monoclinic HfW<sub>2</sub>MoSi<sub>4</sub> in Pm by HSE -> calculated E<sub>g</sub> 0.0 eV
MgCdTe2 in P-4m2, +2.4% biaxial strain in the (001) plane by GW (G0W0 from r²SCAN) -> calculated E<sub>g</sub> 2.5 eV
tetragonal IrPd<sub>5</sub>As in P4/mmm by HSE -> calculated E<sub>g</sub> 0.0 eV
SiC in Imm2, at 2 GPa by GLLB-SC -> calculated E<sub>g</sub> 0.7 eV [measured: SiC (4H, P63mc) at ambient pressure: band gap 3.23 eV (300 K)]
VBiO5 in C2/c, +0.75% biaxial strain in the (001) plane by AM05+U -> calculated E<sub>g</sub> 1.0 eV
trirutile-type MgBi<sub>2</sub>O<sub>6</sub>, uniaxial [001] strain of +1% by r²SCAN+rVV10 -> calculated E<sub>g</sub> 0.0 eV [measured: unstrained MgBi2O6 (P42/mnm): band gap 1.8 eV (powder, optical band gap)]
trigonal MgCdMo<sub>2</sub>N<sub>4</sub> in P-3m1 by HSE (remark: doubtful) -> calculated E<sub>g</sub> 0.4 eV
In2AlN2As in P3m1 by HSE -> calculated E<sub>g</sub> 0.0 eV